Computed values

- tetragonal Cu2 Ir1 Mo4 Rh1 [P4/mmm, #123]: HSE06 hybrid DFT cell volume per atom 14 A^3/atom
- rhombohedral Cu3 S3 Te1 V1 [R3m, #160]: r2SCAN meta-GGA cell volume per atom 21 A^3/atom
- MgMnCo2 [R-3m]: DFT (PBEsol) (remark: doubtful) cell volume per atom 12 A^3/atom
- monoclinic C1 Si9 Sn4 [Cm, #8], +0.8% uniaxial strain along [001]: GFN1-xTB (tight binding) cell volume per atom 21 A^3/atom
- V2NbIr3 [P4/mmm]: rev-vdW-DF2 cell volume per atom 14 A^3/atom
- rhombohedral CH₆F₆N₃As [R3̄m, #166], at 3 GPa: r²SCAN+rVV10 cell volume per atom 8 A^3/atom
- tetragonal Ru4 Ti3 [I4/mmm, #139]: r2SCAN meta-GGA cell volume per atom 15 A^3/atom
- tetragonal Cr1 Ir6 Nb1 [P4/mmm, #123]: SevenNet-l3i5 (machine-learned potential) cell volume per atom 15 A^3/atom
- trigonal Bi1 In1 S1 Se2 [P3m1, #156]: rev-vdW-DF2 cell volume per atom 27 A^3/atom
- KCdCO3F [P-6m2]: r2SCAN meta-GGA cell volume per atom 14 A^3/atom [observed: volume = 14.44 Å³/atom (293 K, diffraction)]
- monoclinic C₂H₆N₄Se₂ [P2₁/c, #14]: r²SCAN+D3(BJ)-ATM cell volume per atom 11 A^3/atom
- cubic Ba2 O6 Sc1 Sn1 [Fm3̄m, #225]: PET-OMat-S (machine-learned potential) cell volume per atom 15 A^3/atom
- rhombohedral Sc6 Sn1 Te10 [R3̄m, #166], +1.5% biaxial strain in the (0001) plane: PET-OMAD-S+D3(BJ) (machine-learned potential) cell volume per atom 28 A^3/atom
- orthorhombic Cs1 K1 Mg1 Pb1 [Ama2, #40]: r²SCAN-L cell volume per atom 44 A^3/atom
- rhombohedral LaNiO₃: DFT (PBEsol) cell volume per atom 11 A^3/atom [observed: volume = 11.25 Å³/atom (diffraction)]
- trigonal Hg2 Sb2 Zn1 [P3m1, #156], -0.5% biaxial strain in the (0001) plane: TM cell volume per atom 25 A^3/atom
- monoclinic Ag1 Nb1 S3 [P2₁/m, #11]: rev-vdW-DF2 cell volume per atom 20 A^3/atom
- trigonal Ge4 Si7 Sn1 [P3m1, #156]: optB86b-vdW cell volume per atom 22 A^3/atom
- monoclinic Ge7 Si5 [Pm, #6]: PET-MAD-S 1.6 (machine-learned potential) cell volume per atom 22 A^3/atom
- orthorhombic Al5 Ru3 Ti1 [Imm2, #44]: DFT (PBEsol) cell volume per atom 17 A^3/atom
- Cd2ZnSSe2 [Cmc21], -2.4% uniaxial strain along [100]: Stillinger-Weber (force field) cell volume per atom 25 A^3/atom
- monoclinic ordered Ga₀.₅In₀.₅P₀.₇₅As₀.₂₅ [Cc, #9]: DFT (PBEsol) cell volume per atom 23 A^3/atom
- orthorhombic Al2 La1 O6 Sc1 [Imm2, #44]: r2SCAN meta-GGA cell volume per atom 10 A^3/atom
- orthorhombic K1 O3 Ta1 [Cmmm, #65]: PET-OMat-S (machine-learned potential) cell volume per atom 14 A^3/atom [observed: K1 O3 Ta1 (Pm-3m): volume = 12.69 Å³/atom (298 K, diffraction)]